GW (G0W0 from PBE) gives GaIn3O6 (#146) a calculated band gap of 2.6 eV. PBE0@PBE gives a 2D sheet of Ga3Te2Se a calculated band gap of 2.7 eV. HSE06@PBE predicts that potassium metagallate (#227) (at 5 GPa) has a calculated band gap of 4.3 eV. GW (G0W0 from LDA) predicts that cubic strontium titanate (#221) (+4.5% biaxial strain in the (001) plane) has a calculated band gap of 3.1 eV. In the lab, unstrained SrTiO3 (Pm-3m) shows a band gap of 3.2 eV (bulk). HSE06 hybrid DFT predicts that Al4B3P7 (#8) has a calculated band gap of 1.6 eV. GGA-PBEsol predicts that In5Te3S2 (#139) has a calculated band gap of 0.0 eV. HSE06 hybrid DFT gives Cd4SSeTe2 (#6) (+1% uniaxial strain along [010], other dimensions held) a calculated band gap of 0.7 eV. rev-vdW-DF2 predicts that paraelectric SbSI (Pnma) (+2.4% uniaxial strain along [010]) has a calculated band gap of 1.5 eV. Measurements on unstrained SbSI (Pnma) find a band gap of 1.88 eV. GGA-PBEsol gives Ba2NbSnO6 (#123) (at 5 GPa) a calculated band gap of 0.0 eV. r2SCAN+rVV10 gives WMo3S3Te5 (#8) (+3.6% shear strain between [010] and [001]) a calculated band gap of 0.6 eV. HSE06@PBE gives Sn4S7Se (Pm) (-1.5% uniaxial strain along [100]) a calculated band gap of 1.5 eV. rSCAN predicts that SnGe2SiO8 (#6) (-4.5% uniaxial strain along [010]) has a calculated band gap of 2.8 eV. r2SCAN meta-GGA predicts that CdHgSeTe (#156) (-3% biaxial strain in the (0001) plane, other dimensions held) has a calculated band gap of 0.0 eV. GFN1-xTB (tight binding) predicts that Mo3WS5Se3 (P3m1) (remark: doubtful: it relaxed to a cell whose proportions differ from the given one's by over 8%) has a calculated band gap of 0.2 eV. HSE06 hybrid DFT predicts that a 2D sheet of nickel fluoride has a calculated band gap of 6.1 eV. HSE06@PBE gives a 2D sheet of Ge2SSe (+2% biaxial strain in its plane) a calculated band gap of 2.2 eV.